Task: estimate the r²SCAN result for MgAl2CGe (P3m1, No. 156) (at a pressure of 1.5 GPa).
Answer: volume per atom 15 Å³/atom

Q: What does PBE+D3(BJ) give for WTaS2Se2 (P-6m2)?
A: The N(E) within ~0.2 eV of EF is 0.437 states/eV per atom.

Q: What does DFT-LDA give for NaTiSSe (Pmm2)?
A: The N(E) within ~0.2 eV of EF is 0.811 states/eV per atom, the DOS spin polarization near EF is 46.23 % and the highest spin moment of any atom is 0.630 μ_B.

Task: estimate the rSCAN result for Pb2ZrTaO6 (lead zirconium tantalum oxide) (P4/mmm, No. 123).
Answer: calculated bandgap 0.0 eV

Task: estimate the DFT-LDA result for GeTiO4 (Cmmm).
Answer: volume per atom 10 Å³/atom

Task: estimate the GFN1-xTB (tight binding) result for InGa2BN4 (P3m1) (at 12 GPa).
Answer: volume per atom 11 Å³/atom

Task: estimate the r²SCAN result for Ge3Si3N8 (Imm2).
Answer: harmonic average of the effective mass of holes over crystal directions 0.757 m_0

Q: What does PBE+U give for KCoAs3O9 (Cc, No. 9)?
A: The highest spin moment of any atom is 2.750 μ_B.

Q: What does GGA-PBEsol give for LaRu2As2 (I4/mmm)?
A: The N(E) within ~0.2 eV of EF is 0.516 states/eV per atom.

Q: What does GGA-PBEsol give for pyrochlore Y2Mn2O7 (antiferromagnetic order between adjacent (001) planes)?
A: The total magnetic moment per atom is 0.0 μB per atom.
As measured, Y2Mn2O7 (Fd-3m) has a saturation moment per atom of 0.4818 μB (powder, 5 K, magnetization versus field).

Q: What does EAM (force field) give for Cu2Co3 intermetallic (P-3m1, No. 164) (remark: without LO-TO splitting)?
A: The maximum zone-center phonon frequency (no LO-TO splitting) is 298 cm^-1.

Q: What does SCAN give for ZrSi (Cmmm)?
A: The N(E) within ~0.2 eV of EF is 0.409 states/eV per atom.

Task: estimate the GGA-PBEsol result for InGa3N4 (P3m1) (+0.5% biaxial strain in the (0001) plane).
Answer: strain energy Es 0.606 meV/atom and mean in-plane stress σ∥ (positive = tensile) 1.739 GPa

Q: What does GGA-PBE give for rutile TiO2 (P42/mnm) (-2.4% uniaxial strain along [001])?
A: The a-axis lattice constant is 4.685 Å, the lattice parameter c is 2.896 Å, the density is 4.173 g cm⁻³, the mean NN distance is 1.943 Å, the minimum first-shell distance around Ti is 1.943 Å and the first-shell Ti bond distance (max.) is 2.018 Å.
In the lab, unstrained TiO2 (rutile, P42/mnm) shows a = 4.584, c = 2.953 Å and a density of 4.23 g/cm³ (natural mineral).

Task: estimate the AM05 result for Bi2Sr2CaCu2O8 (I4/mmm, No. 139).
Answer: calculated bandgap 0.0 eV

Q: What does optB88-vdW give for Al2Cu (Fm-3m) (at 20 GPa)?
A: The N(E) within ~0.2 eV of EF is 0.264 states/eV per atom and the mean Fermi speed is 11.53 10⁵ m/s.

Task: estimate the rev-vdW-DF2 result for NbMoSe4 (P-6m2) (at 6 GPa).
Answer: volume per atom 19 Å³/atom

Q: What does GGA-PBEsol give for V3InO6 (vanadium indium oxide) (R3, No. 146)?
A: The enthalpy of formation is -2.1 eV atom⁻¹.

Q: What does GGA-PBEsol give for ordered Cd0.5Hg0.5Se (R3m, No. 160)?
A: The enthalpy of formation is -0.4 eV atom⁻¹.

Q: What does REBO (force field) give for a sheet of MoS2 (-1.2% biaxial strain in its plane) (remark: without LO-TO splitting)?
A: The maximum zone-center phonon frequency (no LO-TO splitting) is 505 cm^-1.

Task: estimate the GGA-PBE result for TiTa3NbC5 (titanium tantalum niobium carbide) (R3m, No. 160) (+2.25% (10-10) biaxial strain).
Answer: volume per atom 11 Å³/atom

Q: What does GGA-PBE give for PtAu intermetallic (Pm-3m, No. 221)?
A: The volume per atom is 17 Å³/atom.

Q: What does HSE06@PBE give for ZrO2 (Pca21) (-3% biaxial strain in the (001) plane)?
A: The calculated bandgap is 5.8 eV.
Experiment gives ZrO2 (phase not stated) a band gap of 5.8 eV (gate oxide).

Q: What does GGA-PBEsol give for Al2Ga2P3As (Pm) (+1.6% uniaxial strain along [100])?
A: The calculated bandgap is 1.0 eV.

Q: What does MACE-MPA-0 (machine-learned potential) give for YAlN2 (P4/mmm) (on the lattice of ScAlN2) (remark: without LO-TO splitting)?
A: The maximum zone-center phonon frequency (no LO-TO splitting) is 712 cm^-1.

Q: What does GGA-PBEsol give for Cu2GaScO4 (copper gallium scandium oxide) (P-3m1, No. 164) ([11-20]–[0001] shear strain: +3.6%)?
A: The strain energy Es is 1.100 meV/atom and the σ_shear is 0.836 GPa.

Q: What does r2SCAN+rVV10 give for MnGeSSe (Pmn21, No. 31)?
A: The N(E) within ~0.2 eV of EF is 0.033 states/eV per atom, the DOS spin polarization near EF is -12.15 % and the highest spin moment of any atom is 4.455 μ_B.

Q: What does MACE-MPA-0 (machine-learned potential) give for LuGa3 intermetallic (Pm-3m, No. 221)?
A: The bulk modulus B is 71 GPa.

Q: What does DFT-LDA give for Li2HfTeO6 (R3)?
A: The conduction-band effective mass is 0.81 m_0.

Task: estimate the rev-vdW-DF2 result for W2Mo2Se3Te5 (P3m1, No. 156).
Answer: volume per atom 24 Å³/atom

Q: What does PW91 give for Ge3Zr2HfO9 (P-3m1, No. 164) (remark: doubtful: it includes the strain energy of another functional's geometry)?
A: The enthalpy of formation is -2.4 eV atom⁻¹.

Task: estimate the DFT-LDA result for ordered Mo0.5W0.5S2 (P-6m2, No. 187) (-2% (0001) biaxial strain).
Answer: volume per atom 16 Å³/atom